Compound & Space group & observed & Method & Remark & Result \\
\hline
Ta2CN & P4/mmm & - & DFT-r2SCAN & - & mass per unit volume 14.83 g/cm³; cohesive energy Ec 7.92 eV atom⁻¹; total density of states (TDOS) at EF 0.363 per eV per atom \\
VSbO5 & C2/c & - & DFT-HSE06 & - & calculated energy band gap 3.49 eV \\
AcTh2H6 & I4/mmm & - & r2SCAN+rVV10 & - & bulk modulus B 83 GPa \\
PbCuO2 & Imma & - & DFT-HSE06 & - & calculated energy band gap 1.95 eV \\
NaLaCoWO6 & P21 & - & r2SCAN+U & - & largest atom-resolved magnetic moment 2.61 Bohr magnetons; Js 0.00 T; energy gain of the FM state over the most stable alternative spin configuration -3 meV per magnetic atom \\
CsKTe & Pnma & - & DFT-r2SCAN & - & magnetic moment per atom 0.00 μ_B/atom \\
LiAgPdI6 & R3 & - & r2SCAN+rVV10 & - & V/N 31.6 Å^3/atom \\
NaMn3O4 & Pm-3m & - & DFT-r2SCAN & - & formation energy -1.86 eV atom⁻¹ \\
MnH2F4 & Fdd2 & - & r2SCAN+U & - & magnetic moment per atom 0.00 μ_B/atom \\
rock-salt SnTe & Fm-3m & band gap 0.3 eV (0 K) & DFT-HSE06 & - & calculated Eg^dir 0.18 eV \\
PaXeF7 & P1 & - & r2SCAN+D4 & - & magnetic moment per atom 0.00 μ_B/atom \\
alpha-IrSn4 & - & IrSn4 (I41/acd): band gap 0 eV (a metal, no gap) & DFT-PBE & - & calculated energy band gap 0.00 eV \\
Na5Hg3 & I4/mcm & - & DFT-PBE & - & mass per unit volume 5.05 g/cm³; ΔE vs. competing phases 9 meV atom⁻¹; cohesive energy Ec 0.95 eV atom⁻¹; total density of states (TDOS) at EF 0.47 per eV per atom \\
Ta3ReS6 & P6322 & - & a learned potential, on a structure that the potential relaxed and DFT didn't & - & MLIP-relaxed volume (no DFT relaxation) 16.93 Å^3/atom; MLFF formation energy E_form of the MLFF-optimised structure without DFT re-optimisation -1.068 eV atom⁻¹; MLIP energy above competing phases (MLIP-relaxed structure, no DFT relaxation) 39 meV atom⁻¹ \\
NaDyTi2O6 & Imm2 & - & DFT-HSE06 & 4f levels left out & calculated Eg^dir 3.98 eV \\
BaV2F6 & P63/mmc & - & r2SCAN+U & - & V/N 15.6 Å^3/atom \\